CdZn2S2Se (R3m) by hybrid DFT (HSE06) -> calculated min. direct gap 1.748 eV
ZnGeO₃ (Pnma, orthorhombic), (001)-oriented surface, d_slab = 10.0 Å by hybrid DFT (HSE06) -> calculated min. direct gap 3.299 eV
SnCuSbSe₃ (P2₁/m, monoclinic) by HSE12s -> calculated min. direct gap 0.797 eV
Mg2Cd3Te5 (C2), (100) surface, 5.1 Å film by DFT (r2SCAN) -> calculated min. direct gap 1.952 eV; vs measured: Cd0.6Mg0.4Te (alloy, F-43m): band gap 2.35 eV (film, 5 K)
double perovskite TiZnLa₂O₆, (010)-oriented surface, d_slab = 5.6 Å by HSE12s -> calculated min. direct gap 4.797 eV; vs measured: bulk TiZnLa2O6 (P21/c): band gap 3.9 eV (powder, diffuse reflectance)
InCuSrSe₃ (P2₁/m, monoclinic), (010)-oriented surface, d_slab = 10.1 Å by HISS+SOC -> calculated min. direct gap 2.342 eV
CdPbBr₂I₂ (C2/m, monoclinic), 2D form, number of layers: 3 by HSE06+D3(BJ) -> calculated min. direct gap 3.665 eV
ordered HfSe₀.₅Te₁.₅ (Pm, monoclinic), 2D form, number of layers: 3 by HSE06+D3(BJ) (remark: doubtful) -> calculated min. direct gap 0.217 eV
PdTl₂ClBr₃ (Amm2, orthorhombic) by DFT (PBEsol) -> calculated min. direct gap 1.118 eV
BiCuO₃ (P2₁/c, monoclinic), (001)-oriented surface, d_slab = 4.2 Å by HISS -> calculated min. direct gap 2.693 eV
ordered Sc₀.₂In₀.₆Al₀.₂N (Imm2, orthorhombic), (100)-oriented surface, d_slab = 6.9 Å by hybrid DFT (HSE06) -> calculated min. direct gap 1.673 eV
Zn₂MgF₆ (P-31m, trigonal), (10-10)-oriented surface, d_slab = 17.7 Å by hybrid DFT (HSE06) -> calculated min. direct gap 6.923 eV